Calculated properties

Q: What does vdW-DF2 give for H1 Na2 Sb1 Sr1 (P4/mmm)?
A: The hole mass (harmonic mean over directions) is 0.283 m_e.

Task: estimate the TM result for Bi2 O6 Sr1 Zr1 (R3) (remark: doubtful).
Answer: hole mass (harmonic mean over directions) 2.936 m_e

Task: estimate the DFT-PBEsol result for B4 Ti3 Zr1 (Pmm2).
Answer: formation energy -0.82 eV per atom

Q: What does DFT (r2SCAN) give for C2 Cu1 K1 (C2/m)?
A: The volume is 22.3 Å³ per atom.
In the lab, C2 Cu1 K1 (P42/mmc) shows a volume of 22.92 Å³/atom (diffraction).

Task: estimate the DFT (LDA) result for B2 Cd1 Ge1 O6 (R-3).
Answer: volume 9.4 Å³ per atom

Task: estimate the DFT-PBEsol result for Mg1 Se2 Zn1 (R-3m) (biaxially strained by +2% in the (0001) plane, cell otherwise fixed).
Answer: mean distance to the nearest neighbour 2.701 Å, shortest distance from Mg to its first shell of neighbours 2.758 Å and longest distance from Mg to its first shell of neighbours 2.758 Å

Q: What does mBEEF give for F1 H2 K3 (P-3m1)?
A: The volume is 22.1 Å³ per atom.

Task: estimate the DFT (r2SCAN) result for V2Al (I4/mmm) (remark: without LO-TO splitting).
Answer: highest zone-center phonon frequency 356 cm⁻¹

Task: estimate the DFT (r2SCAN) result for Ba2 Bi1 La1 O6 (Fm-3m).
Answer: volume 17.3 Å³ per atom

Q: What does DFT-PBEsol give for hcp Cu (P63/mmc)?
A: The elastic constant C33 is 293.7 GPa, the elastic constant C44 is 48.58 GPa, the transverse speed of sound in a polycrystal is 2.491 km/s and the elastic Debye temperature is 370.5 K.
In the lab, Cu (3-layer polytype, Fm-3m) shows a Debye temperature of 315 K (calorimetric, fitted where Cm = half of 3R). In the lab, Cu (Fm-3m) shows a transverse speed of sound of 2260 m/s (mean value).

Q: What does TASK give for Al1 Cl6 Cs2 Li1 (Fm-3m) (at a pressure of 1.5 GPa)?
A: The computed smallest direct gap is 6.507 eV.

Q: What does hybrid DFT (HSE06) give for As1 Ba1 Pt2 (I-42d) (uniaxially strained by -2% along [110])?
A: The volume is 27.6 Å³ per atom.

Task: estimate the hybrid DFT (HSE06) result for Al2 I1 Na1 S3 (Cm) (same cell size and shape as AgAl2S3I).
Answer: computed smallest direct gap 3.256 eV

Q: What does DFT (r2SCAN) give for Ca1 Ge1 P2 (I-42d)?
A: The formation energy is -0.64 eV per atom.

Task: estimate the MN12-SX result for Ag1 Cl4 H2 Rb1 (I222) (same cell size and shape as RbAgH2Br4).
Answer: computed smallest direct gap 4.235 eV

Task: estimate the SevenNet-0 (machine-learned potential) result for ZrNb3O6 (R-3).
Answer: formation energy -2.58 eV per atom

Task: estimate the DFT (r2SCAN) result for Au2 Ba3 I2 O4 Sr1 (Cm).
Answer: density 6.028 g/cm³, mean distance to the nearest neighbour 2.435 Å, lattice constant a 20.84 Å, lattice constant b 4.310 Å, lattice constant c 7.483 Å and β of the conventional cell 96.94 °

Q: What does hybrid DFT (HSE06) give for Al2 Mn1 (P4/mmm)?
A: The net magnetic moment is 1.01 μB per atom.

Q: What does DFT-PBEsol give for GaAl3BAs5 (R3m) (-0.75% biaxial strain in the (0001) plane) (remark: without LO-TO splitting)?
A: The highest zone-center phonon frequency is 624 cm⁻¹.

Q: What does DFT (r2SCAN) give for PdP2O6 (Pmna) (+3% uniaxial strain along [100], other dimensions held)?
A: The energy relative to the unstrained cell is 5.969 meV/atom and the uniaxial stress, positive in tension is 4.686 GPa.

Q: What does DFT (r2SCAN) give for HfGe (P63/mmc) (started as NiAs type)?
A: The density is 10.03 g/cm³, the mean distance to the nearest neighbour is 2.751 Å, the lattice constant a is 3.813 Å, the lattice constant c is 6.600 Å and the shortest distance from Hf to another atom is 2.751 Å.

Task: estimate the HISS result for Ni1 Si2 Sr1 (R-3m).
Answer: volume 18.8 Å³ per atom

Q: What does DFT (r2SCAN) give for MgBi2O6 (C2/m)?
A: The computed smallest direct gap is 0.438 eV.
In experiments on MgBi2O6 (P42/mnm), the optical gap is 1.8 eV (diffuse reflectance).

Task: estimate the DFT-PBEsol result for Al1 B1 V1 (Cmcm).
Answer: electron-phonon coupling constant λ 0.286 and electrons' mean free path at 300 K 7.695 nm